First-principles data

orthorhombic AgAu₇In₃Ni₅ (space group Amm2, orthorhombic)
functional: PBEsol
cell volume per atom: 15.6 Å³/atom

wurtzite ZnS (space group P63mc), -3% uniaxial strain along [1-100]
functional: PET-OMAD-S (machine-learned potential)
cell volume per atom: 19.0 Å³/atom
expt.: unstrained ZnS (P63mc): volume = 19.81 Å³/atom (diffraction)

NaCl-type CsF
functional: r2SCAN
cell volume per atom: 27.4 Å³/atom
expt.: volume = 27.11 Å³/atom (diffraction)

Ca2BiNbO6 (space group P4/mmm)
functional: PBE
cell volume per atom: 15.2 Å³/atom

monoclinic ordered CoGe₀.₅Si₀.₅ (space group P2₁/m, monoclinic)
functional: optB86b-vdW
cell volume per atom: 12.4 Å³/atom

tetragonal CN₃Nb₂Ta₂ (space group P4/mmm, tetragonal)
functional: PET-OMat-S (machine-learned potential)
cell volume per atom: 11.0 Å³/atom

HfC2 (space group P6/mmm)
functional: LDA
cell volume per atom: 9.0 Å³/atom

ZrS2 (space group Fm-3m)
functional: PET-OMat-S (machine-learned potential)
cell volume per atom: 20.5 Å³/atom